First-principles data

CuMo<sub>2</sub>N<sub>3</sub> (space group P-6m2, #187) (compare: mixture) was studied in DFT-PBEsol, where its V<sub>0</sub> (PBEsol) equals 10.49 Å³ per atom and its energy of formation ΔE<sub>f</sub> (GGA-PBEsol) equals -0.453 eV/atom.
Within DFT-PBEsol, Zr<sub>5</sub>N<sub>6</sub> (space group P-3m1, #164) (compare: mixture) is found to have a V<sub>0</sub> (PBEsol) of 12.00 Å³ per atom and an energy of formation ΔE<sub>f</sub> (GGA-PBEsol) of -1.713 eV/atom.
Within DFT-PBEsol, MnSiAs2O6 (space group P-1) (compare: mixture) is found to have a V<sub>0</sub> (PBEsol) of 15.28 Å³ per atom, an energy of formation ΔE<sub>f</sub> (GGA-PBEsol) of -1.731 eV/atom and a maximum atomic moment m<sub>max</sub> at the PBEsol level of 3.77 μ_B.
HfNiB2 (space group Cmcm) (compare: mixture) was studied in DFT-PBEsol, where its V<sub>0</sub> (PBEsol) equals 9.90 Å³ per atom and its energy of formation ΔE<sub>f</sub> (GGA-PBEsol) equals -0.819 eV/atom.
antiperovskite La<sub>3</sub>AlC (compare: mixture) was studied in DFT-PBEsol, where its V<sub>0</sub> (PBEsol) equals 27.04 Å³ per atom and its energy of formation ΔE<sub>f</sub> (GGA-PBEsol) equals -0.157 eV/atom.
Within DFT-PBEsol, SrBeSi (space group P6<sub>3</sub>/mmc, #194) (compare: mixture) is found to have a V<sub>0</sub> (PBEsol) of 20.92 Å³ per atom and an energy of formation ΔE<sub>f</sub> (GGA-PBEsol) of -0.289 eV/atom.
Within DFT-PBEsol, BaFeO4 (space group Pnma) (compare: mixture) is found to have a V<sub>0</sub> (PBEsol) of 14.75 Å³ per atom, an energy of formation ΔE<sub>f</sub> (GGA-PBEsol) of -1.816 eV/atom and a maximum atomic moment m<sub>max</sub> at the PBEsol level of 1.15 μ_B. In experiments on it, the volume is 15.08 Å³/atom (diffraction).
Within DFT-PBEsol, Sc<sub>2</sub>CuSi (space group Amm2, #38) (compare: mixture) is found to have a V<sub>0</sub> (PBEsol) of 17.73 Å³ per atom and an energy of formation ΔE<sub>f</sub> (GGA-PBEsol) of -0.578 eV/atom.
Ta<sub>4</sub>Ag<sub>3</sub>Al<sub>4</sub>C<sub>2</sub> (space group P-3m1, #164) (compare: mixture) was studied in DFT-PBEsol, where its V<sub>0</sub> (PBEsol) equals 15.06 Å³ per atom and its energy of formation ΔE<sub>f</sub> (GGA-PBEsol) equals -0.385 eV/atom.
Within DFT-PBEsol, LaCo3Ni2 (space group P6/mmm) (compare: mixture) is found to have a V<sub>0</sub> (PBEsol) of 13.78 Å³ per atom, an energy of formation ΔE<sub>f</sub> (GGA-PBEsol) of -0.084 eV/atom and a maximum atomic moment m<sub>max</sub> at the PBEsol level of 1.47 μ_B.
Within DFT-PBEsol, CrRe<sub>3</sub>N<sub>2</sub> (space group Amm2, #38) (compare: mixture) is found to have a V<sub>0</sub> (PBEsol) of 10.72 Å³ per atom, an energy of formation ΔE<sub>f</sub> (GGA-PBEsol) of -0.313 eV/atom and a maximum atomic moment m<sub>max</sub> at the PBEsol level of 0.00 μ_B.
Within DFT-PBEsol, Lu15MgTi7SbO40 (space group P1) (compare: mixture) is found to have a V<sub>0</sub> (PBEsol) of 13.75 Å³ per atom and an energy of formation ΔE<sub>f</sub> (GGA-PBEsol) of -3.279 eV/atom.
Ca<sub>18</sub>Mg<sub>5</sub>PtO<sub>24</sub> (space group P-1, #2) (compare: mixture) was studied in DFT-PBEsol, where its V<sub>0</sub> (PBEsol) equals 12.67 Å³ per atom and its energy of formation ΔE<sub>f</sub> (GGA-PBEsol) equals -2.789 eV/atom.
Within DFT-PBEsol, La<sub>2</sub>N<sub>3</sub>H<sub>3</sub> (space group C2/m, #12) (compare: mixture) is found to have a V<sub>0</sub> (PBEsol) of 14.16 Å³ per atom and an energy of formation ΔE<sub>f</sub> (GGA-PBEsol) of -0.904 eV/atom.
Within DFT-PBEsol, GaTiV<sub>2</sub>N<sub>2</sub> (space group P6<sub>3</sub>/mmc, #194) (compare: mixture) is found to have a V<sub>0</sub> (PBEsol) of 10.64 Å³ per atom, an energy of formation ΔE<sub>f</sub> (GGA-PBEsol) of -1.242 eV/atom and a maximum atomic moment m<sub>max</sub> at the PBEsol level of 0.00 μ_B.